Simulation summary

Compound; Space group; Case; Functional; Remark; Result; lab value
PdTa6Po; #63; -; DFT-r2SCAN; -; calculated band gap 0.00 eV; -
Lu2Si2O7; Fd-3m; -; DFT-r2SCAN; -; energy of formation -3.35 eV/atom; -
potassium silicide (KSi); #142; -; r2SCAN+rVV10; -; volume 29.4 Å³/atom; KSi (P-43n): volume = 31.40 Å³/atom (293 K, diffraction)
Zr4SrCN4; #166; -; DFT-r2SCAN; -; energy of formation -1.64 eV/atom; -
iron tin selenide (Fe4SnSe9); #2; -; DFT-HSE06; -; calculated least direct gap 1.36 eV; -
titanium nitride (Ti3N4); #221; (110)-oriented surface; DFT-r2SCAN; -; work function 4.15 eV; -
anti-bixbyite Mg3P2; -; substitutional lithium on the magnesium site; the study of a defect (r2SCAN, against HSE06's band edges, with one trapped carrier's self-interaction removed); -; defect's formation energy in mid-gap, under the growth that favours it 0.78 eV; -
CsGe6Nb24Te24; #10; -; r2SCAN+rVV10; -; energy of formation -0.62 eV/atom; -
CuAu2Zn; Fm-3m; -; DFT-r2SCAN; -; net moment 0.00 μB/atom; -
scandium aluminum oxide (ScAlO3); #12; interstitial hydrogen; the study of a defect (r2SCAN, against HSE06's band edges); -; defect's formation energy in mid-gap, under the growth that favours it 0.89 eV; -
titanium gallium antimonide (Ti10GaSb6); #162; -; DFT-r2SCAN; -; volume 18.4 Å³/atom; -
Mn3In2Cl8; C2/m; -; r2SCAN+rVV10; -; "elongation of the equilibrium shape 1.1; flatness of the equilibrium shape 1.96; share of the equilibrium shape on its main form of face 43 %; mean surface energy of the equilibrium shape 0.18 J/m²; formation energy of a 5 nm particle -1.394 eV per atom; sphericity of the equilibrium shape 0.85"; -
Sb7Te; R3m; (01-15) surface; r2SCAN+rVV10; -; surface energy 0.36 J/m2; -
Ti-Ta-Tl compound TiTa2Tl; #129; -; DFT-r2SCAN; -; energy of formation 0.09 eV/atom; -
CrAsO4; #74; -; DFT-HSE06; -; "calculated least direct gap 4.50 eV; density 4.14 g/cm³; energy above competing phases -78 meV/atom"; -
ordered Mg0.25Zn2.75Pt; #123; -; DFT-r2SCAN; -; energy of formation -0.46 eV/atom; -
TaSbO4; #9; -; DFT-r2SCAN; -; bulk modulus 101 GPa; -
K-Mg-Sn compound K2MgSn; #11; (10-1)-oriented surface; DFT-r2SCAN; -; surface energy 0.27 J/m2; -
Zn2PCl; #122; substitutional lithium on the zinc site; the study of a defect (r2SCAN, against HSE06's band edges); -; dopant's formation energy in mid-gap 1.49 eV; -
Zn2Mg7As2Te6; #115; -; r2SCAN+rVV10; -; "shear modulus 15 GPa; Young's modulus 39 GPa"; -
iron cobalt gallium telluride (Fe2Co2GaTe); #174; -; DFT-r2SCAN; -; "largest atomic moment 2.88 μB; magnetisation 1.08 T; size of the spin polarisation at Fermi level 41 %; lead of parallel spins over the best other order 32.8 meV per magnetic atom"; -
Cd9Hg11Te4S16; #81; -; r2SCAN+rVV10; -; "shear modulus 14 GPa; Young's modulus 40 GPa"; -
CaSrKNF2; #160; -; DFT-r2SCAN; -; net moment 0.00 μB/atom; -
La-Pd-Pt compound LaPdPt2; #166; (01-15)-oriented surface; DFT-PBEsol; -; work function 3.77 eV; -
PbCa6SiO2; #225; (110)-oriented surface; DFT-r2SCAN; on (110), with the saddle 0.41 eV below the gas; barrier to splitting gaseous NH3 in r2SCAN 0.00 eV; -
Ta2ZrHfLa2O12; #7; -; DFT-r2SCAN; -; "density 7.56 g/cm³; cohesive energy 7.49 eV/atom"; -
Sn8Zn15GeO32; #12; -; r2SCANh; -; net moment 0.00 μB/atom; -
sodium silver gallium oxide (NaAgGa2O4); #7; -; DFT-HSE06; -; volume 13.5 Å³/atom; -
strontium bismuth oxide (Sr4BiO7); #4; -; r2SCAN+rVV10; -; mean electron mass 9.50 m_e; -
lithium zinc selenide (Li2ZnSe2); #25; -; derived from HSE06, and from the study of doping limits (r2SCAN+rVV10, against HSE06's band edges); -; span between the two doping limits 0.98 eV; -
TiTaVCo3Sn2Bi; Cm; -; DFT-PBEsol; -; volume 16.8 Å³/atom; -
nickel copper silicide (Ni2CuSi); #123; -; DFT-r2SCAN; -; "density 8.01 g/cm³; cohesive energy 4.76 eV/atom; states at Fermi level 0.413 per eV per atom"; -